First-principles data

1. AlInO3 [P63/mmc, No. 194], P = 3 GPa: PBEsol ε(0) 10.0
2. Cd4SSeTe2 [P3m1, No. 156], +1.5% equibiaxial strain in (0001), other strain components zero: HSE06@PBE calculated minimum direct energy gap 0.822 eV
3. C5Ge3Pb2 [C2, No. 5]: HSE06@PBE calculated bandgap energy 1.72 eV
4. K3NbO8 [I-42m, No. 121]: PBEsol volume 14.9 A^3/atom
5. Bi4CoHf10Sb [I422, No. 97]: PBE magnetic moment 0.07 μB per atom
6. Ga3PAs2 [Cm], -2.4% uniaxial strain along [001]: rev-vdW-DF2 CBM effective mass 0.04 m_e
7. C5VZr4 [R-3m, No. 166]: PBE DOS within ~0.2 eV of E_F 0.302 states/eV per atom
8. InTe [P63/mmc]: revPBE+D3(BJ) volume 34.9 A^3/atom [expt.: InTe (Fm-3m): volume = 29.22 Å³/atom (diffraction)]
9. In3Ga4AlP8 [Pm]: r²SCAN+rVV10 CBM effective mass 0.17 m_e
10. Ti2Nb5 [C2/m], +2% biaxial strain in the (001) plane: PBE DOS within ~0.2 eV of E_F 1.639 states/eV per atom, elastic strain energy 7.942 meV per atom, average of the two in-plane principal stresses (tension taken as positive) 3.429 GPa
11. ordered Mg0.5Hg0.5O [P3m1, No. 156]: PBEsol min. optical phonon freq. at Γ (imag. as negative) 34.84 cm-1
12. CoGdGe [Pnma, No. 62]: PBE+U highest spin magnetic moment among all atomic sites 6.940 μB